First-principles data

Compound & Space group & Case & measured & Method & Theoretical electronic band gap [eV] \\
\hline
VMnB₈ (vanadium manganese boride) & P2₁2₁2, No. 18 & - & - & r2SCAN & 0.0 \\
Os2B3 & P-6m2 & - & - & r2SCAN & 0.0 \\
CuSc₂LiRb₄P₄ & Pmm2, No. 25 & - & - & HSE06 & 1.5 \\
Ba₅BeTa₂₄O₆₆ (barium beryllium tantalum oxide) & P1, No. 1 & - & - & HSE06 & 4.9 \\
HfSc₇PdBi₇Sr₁₆O₄₈ & P1̄, No. 2 & - & - & r²SCANh & 2.4 \\
PaHf2O2N3 & Cmcm & - & - & HSE06 & 3.5 \\
Si₇O₄N₆ & Cmc2₁, No. 36 & - & - & r2SCAN & 0.9 \\
Rb₂LuScO₄ (rubidium lutetium scandium oxide) & Pmma, No. 51 & - & - & HSE06 & 5.1 \\
BaO6 & P41212 & - & - & r2SCAN & 1.7 \\
KLa₂GaSe₅ (potassium lanthanum gallium selenide) & I4/mcm, No. 140 & - & - & HSE06 & 1.2 \\
W₇Ni₈Pd₉ intermetallic & Pmmm, No. 47 & - & - & r2SCAN & 0.0 \\
Mg3Zn12GeF32 & C2 & - & - & HSE06 & 4.7 \\
GaSe (gallium selenide) & P6̄m2, No. 187 & start: r²SCAN & band gap 2.1 eV (layered bulk, photoluminescence) & GW (G0W0 from r²SCAN) & 2.2 \\
Be₃₁TlPTe₃₁ & Cm, No. 8 & - & - & HSE06 & 1.8 \\
RhBi₈Ag₇Cs₁₆Cl₄₈ & Fm3̄m, No. 225 & - & - & HSEsol & 2.1 \\
B₃₇N₃₅ & Pm, No. 6 & - & - & HSE06 & 2.4 \\